First-principles data

| formula | symmetry | case | functional | remark | result | measured |
|---|---|---|---|---|---|---|
| Ca₂BiTaO₆ | No. 87 | - | LDA | - | atomic volume 14 Å^3/atom | - |
| Mo₆PtAl | No. 200 | - | PW91 | - | electronic DOS in a window of about ±0.2 eV centered on the Fermi energy 0.536 states/eV per atom | - |
| ordered ZnSi₀.₅Ge₀.₅P₂ | No. 7 | +1.2% biaxial strain in the (010) plane | PBEsol | - | atomic volume 20 Å^3/atom | - |
| Y2ScNb | Pmm2 | - | LDA | - | atomic volume 24 Å^3/atom | - |
| ordered Hf₀.₅Ti₀.₅O₂ | No. 7 | on the lattice of HfZrO4 | r2SCAN | doubtful | effective mass of electrons 2.81 mₑ | - |
| Sr₃Fe₂O₅Cl₂ | No. 139 | on the lattice of Sr3Fe2O5Br2 | PBE+D3(BJ) | - | calculated band gap 0.0 eV | unstrained Sr3Fe2O5Cl2 (I4/mmm): band gap = 2.2 eV (ellipsometry) |
| ordered Si₁.₅Ge₀.₅C | No. 9 | -2.4% biaxial strain in the (001) plane | r2SCAN | - | atomic volume 13 Å^3/atom | - |
| InBSb₂ | No. 156 | at 3 GPa | r2SCAN+SOC | - | atomic volume 25 Å^3/atom | - |
| ordered Cd₀.₇₅Zn₀.₂₅Se | No. 8 | -1% biaxial strain in the (010) plane | HSE06@PBE | - | calculated lowest direct bandgap 1.595 eV | - |
| ordered Y₂Hf₀.₅Zr₀.₅O₅ | No. 38 | +1.5% biaxial strain in the (100) plane | PBE | - | mh* (harmonic average over directions) 1.720 mₑ; E_strain 5.849 meV/atom; mean biaxial stress (tension positive) 4.089 GPa | - |
| FeSbCl | No. 31 | on the lattice of FeBiCl | r2SCAN | - | total magnetic moment per atom 1.0 μ_B/atom | - |
| B19 TiPd | No. 51 | +4.5% uniaxial strain along [010] | PBE | - | d_max from Pd to its first coordination shell 2.925 Å; avg. transverse strain εT -1.321 % | - |
| Ge₃C | No. 156 | - | PBEsol | - | electronic DOS in a window of about ±0.2 eV centered on the Fermi energy 0.187 states/eV per atom | - |
| NiAuSn₈ | No. 21 | +1% biaxial strain in the (001) plane | PBE | - | electronic DOS in a window of about ±0.2 eV centered on the Fermi energy 0.451 states/eV per atom; mean biaxial stress (tension positive) 0.910 GPa | - |
| chromium monocarbide | No. 225 | - | PBEsol | - | atomic volume 8 Å^3/atom | - |
| ordered BaZr₀.₅Ti₀.₅O₃ | No. 225 | +0.8% biaxial strain in the (110) plane | LDA+U+SOC | - | atomic volume 13 Å^3/atom | - |